cubic AgHf4S8 in F-43m, #216 by r²SCAN → modulus of rigidity 26.2 GPa, elastic modulus (E) 69.3 GPa, Poisson's ratio 0.32, mass per unit volume 6.13 g/cm^3, bulk modulus under hydrostatic loading 65.2 GPa, universal elastic anisotropy (A_U) 0.63
tetragonal FrLiS in P4/nmm, #129 by r2SCAN + spin-orbit coupling → valence-band spin splitting Δ_v 0.00 meV, k-linear spin-splitting coefficient of the valence band 0.00 eV Å, spin splitting Δ_CB 0.00 meV, conduction-band spin-splitting constant α 0.00 eV Å
hexagonal CTeTi2 in P63/mmc, #194 by r²SCAN → Ti 3d partial density of states at the Fermi level per eV per Ti atom 0.56, C 2p partial density of states at the Fermi level per eV per C atom 0.034, Te 5s partial density of states at the Fermi level per eV per Te atom 0.007, Te 5p partial density of states at the Fermi level per eV per Te atom 0.072
HfCr6Ge6 in Amm2 by r²SCAN → second-order elastic constant C11 279 GPa, second-order elastic constant C12 33.4 GPa, second-order elastic constant C13 39.9 GPa, second-order elastic constant C22 177 GPa, second-order elastic constant C23 21.4 GPa, second-order elastic constant C33 188 GPa
orthorhombic CeIn6Ni3 in Pmmn, #59 by r²SCAN → formation energy per atom -0.35 eV per atom
rhombohedral Sn2Ta3Ti3 in R32, #155 by r²SCAN → Bader partial charge averaged over Ti sites 1.02 e, Bader partial charge averaged over Ta sites -0.18 e, Bader partial charge averaged over Sn sites -1.26 e
orthorhombic BiMg6Zr in Amm2, #38 by r²SCAN → ε_2 at 3 eV excluding the intraband (Drude) term 17, ε_2 at 5 eV excluding the intraband (Drude) term 3.6
hexagonal MgSe in P63/m, #176 by r2SCAN+rVV10 → compression modulus 37 GPa; vs observed: MgSe (Fm-3m): bulk modulus 62.8 GPa (powder, energy-dispersive X-ray diffraction under pressure)
triclinic Br8CsFe2K in P-1, #2 by r2SCAN+U+rVV10 → formation energy per atom -1.12 eV per atom
tetragonal CLaRu2Zn2 in P4/mmm, #123 by r²SCAN → formation energy per atom -0.33 eV per atom
CaTiN2 in R-3m by r²SCAN → density of states effective mass for electrons 0.99 m_0, conduction-band effective DOS at 300 K 2.5e+19 per cm³, ΔE to next CB 2.47 eV, effective mass of a hole (m*_h) 0.41 m_0, valence-band density-of-states effective mass 0.71 m_0, N_v at 300 K 1.5e+19 per cm³
tetragonal AgAl7Sr2 in P-4m2, #115 by r²SCAN → ε_2 at 3 eV excluding the intraband (Drude) term 19, ε_2 at 5 eV excluding the intraband (Drude) term 4.3
rhombohedral MgMnS8Sc4 in R3m, #160 by r²SCAN → density of states effective mass for electrons 1.6 m_0, conduction-band effective DOS at 300 K 4.9e+19 per cm³, E(next same-spin CB) − E(lowest CB) 0.00 eV, effective mass of a hole (m*_h) 14 m_0, valence-band density-of-states effective mass 12 m_0, N_v at 300 K 1.1e+21 per cm³
orthorhombic Au2O16S4Sr in Fddd, #70 by r²SCAN → splitting of the top two valence bands 0.00 eV
hexagonal GdMgPd in P-62m, #189 by r²SCAN → Bader partial charge averaged over Gd sites 1.38 e, Bader partial charge averaged over Mg sites 1.32 e, Bader partial charge averaged over Pd sites -2.70 e
trigonal Fr3KO6Se2 in P-3m1, #164 by r2SCAN + spin-orbit coupling → valence-band spin splitting Δ_v 0.00 meV, k-linear spin-splitting coefficient of the valence band 0.00 eV Å, spin splitting Δ_CB 0.00 meV, conduction-band spin-splitting constant α 0.00 eV Å